First-principles data

HISS predicts that TlInF6 in R-3 has a computed E_gap of 5.59 eV.
r²SCAN+D3(BJ) gives HfTaW₆S₁₂Se₄ in Imm2 (at p = 2 GPa) a computed E_gap of 0.00 eV.
HSE06+D3 predicts that InSiS₃ in P3̄1m (+1% uniaxial strain parallel to [11̄00]) has an average transverse strain of -0.233 %.
Experiment gives unstrained UAsTe (UGeTe type, I4/mmm) an ordered moment of 1.6 μB (for U). MS0 predicts that UAsTe in P4/nmm ((001) biaxial strain, ε = +4.5%) has a density of states N(E) averaged over approximately E_F ± 0.2 eV of 1.021 states/eV per atom, a spin polarisation in the vicinity of the Fermi level of 81.21 %, a maximum site-projected spin moment of 2.347 Bohr magnetons, an elastic strain energy of 33.63 meV atom⁻¹ and an avg. in-plane stress (+ = tension) of 4.842 GPa.
r2SCAN gives Y₂Zn₂Cd in P4/mbm a ΔH_f of -0.41 eV atom⁻¹.
LDA predicts that NaRuS₂ in P3̄m1 has a density of states N(E) averaged over approximately E_F ± 0.2 eV of 0.970 states/eV per atom, an average band velocity magnitude at E_F of 2.129 10⁵ m/s, a Voigt–Reuss–Hill shear modulus of 31.68 GPa, a VRH-averaged elastic modulus E of 83.70 GPa, an elastic stiffness coefficient c11 of 135.8 GPa and an elastic stiffness coefficient c12 of 82.46 GPa.
SevenNet-0 (machine-learned potential) gives Mg₃HgAg₂ in P4/mmm an elastic stiffness coefficient c44 of 20.37 GPa and a VRH Poisson's ratio of 0.402.
WC predicts that Pd4InSn2Sb in I4/mmm (remark: doubtful: it includes the strain energy of another functional's geometry) has a ΔH_f of -0.21 eV atom⁻¹.
PBEsol predicts that La2FeAlSe6 in Fm-3m has a density of states N(E) averaged over approximately E_F ± 0.2 eV of 0.652 states/eV per atom, a spin polarisation in the vicinity of the Fermi level of -67.82 % and a maximum site-projected spin moment of 2.004 Bohr magnetons.
MACE-MPA-0+D3(BJ) (machine-learned potential) gives KTlC₂O₆ in R3̄ a Voigt–Reuss–Hill shear modulus of 18.86 GPa, a VRH-averaged elastic modulus E of 49.91 GPa, an elastic stiffness coefficient c11 of 92.57 GPa, an elastic stiffness coefficient c12 of 39.94 GPa, an elastic stiffness coefficient c13 of 33.84 GPa and an elastic stiffness coefficient c33 of 48.62 GPa.
In experiments on MnB2 (P6/mmm), the saturation moment per atom is 0.0633 μB (AlB2 type). TM gives AlB2-type MnB2 in P6/mmm (remark: not the ground state) a total magnetic moment per atom of 0.60 μB/atom.
When BiFeO3 (R3c) is measured, the ordered moment is 3.9 μB (for Fe, give or take 0.2, including the spin that spreads onto neighbouring oxygen, at 5 K, by inelastic neutron scattering, on a single crystal). PBEsol predicts that R-phase bismuth iron oxide (under +2.25% shear between [11̄00] and [0001]) has a reciprocal of the direction-averaged inverse hole effective mass of 2.857 m_0, a maximum site-projected spin moment of 3.609 Bohr magnetons, an elastic strain energy of 0.702 meV atom⁻¹ and a shear component of the stress tensor of 0.807 GPa.
MACE-MPA-0 (machine-learned potential) gives VWTi₂C₄ in R3̄m a lowest ω_opt(Γ) (< 0 if imaginary) of 91.36 cm^-1.
LDA predicts that AuVTe2 in R-3m (at 15 GPa) has a density of states N(E) averaged over approximately E_F ± 0.2 eV of 0.424 states/eV per atom.
LDA gives ZnLuAlTe₄ in I4̄ a ΔH_f of -0.54 eV atom⁻¹.
In experiments on unstrained Ca2B2SiO7 (P-421m), the volume is 10.19 Å³/atom (diffraction). r2SCAN predicts that Ca2B2SiO7 in P-421m (-1% uniaxial strain along [100]) has an atomic volume of 10.1 A^3/atom.
vdW-DF-cx predicts that SiGeO₄ in I4̄ has a Voigt–Reuss–Hill shear modulus of 21.30 GPa, a VRH-averaged elastic modulus E of 53.54 GPa, an elastic stiffness coefficient c11 of 70.06 GPa, an elastic stiffness coefficient c12 of -0.03 GPa and an elastic stiffness coefficient c13 of 34.74 GPa.
MACE-MPA-0 (machine-learned potential) predicts that GeTe₃ in P4/mmm has an elastic stiffness coefficient c44 of 8.80 GPa, a VRH Poisson's ratio of 0.315, a polycrystalline longitudinal elastic wave velocity v_l of 3.326 km/s, a S-wave velocity of the polycrystalline material of 1.727 km/s and a Debye temperature (elastic) of 185.0 K.
PBEsol predicts that Fe₆SnSi in P4/mmm (ISPIN = 1) (remark: doubtful) has a c lattice constant of 6.752 Å.
LDA predicts that HgIn₄Sb₄Te in R3m (in the HgIn₄As₄Te lattice) has a computed E_gap of 0.27 eV.
When BaS (Fm-3m) at ambient pressure is measured, the volume is 32.58 Å³/atom (diffraction). PBEsol+D3(BJ) predicts that CsCl-type barium monosulfide (at p = 3 GPa) has an atomic volume of 24.8 A^3/atom.
HSE06 gives AGS in P3m1 (in the AgAlS₂ lattice) an average nearest-neighbor distance of 2.424 Å and a ⟨d⟩ from the Ga site to its 6 NNs of 2.442 Å.
PBEsol predicts that Ga₃BP₄ in I4̄2m (Fmm2-ordered) has a ΔE relative to the P4̄m2 configuration of -56.84 meV atom⁻¹.
r2SCAN predicts that MnFe₂Ni in P4/mmm ((001) plane strained biaxially by +1.6%, remaining dimensions unchanged) (remark: doubtful) has an elastic strain energy of 6.044 meV atom⁻¹ and an avg. in-plane stress (+ = tension) of 4.659 GPa.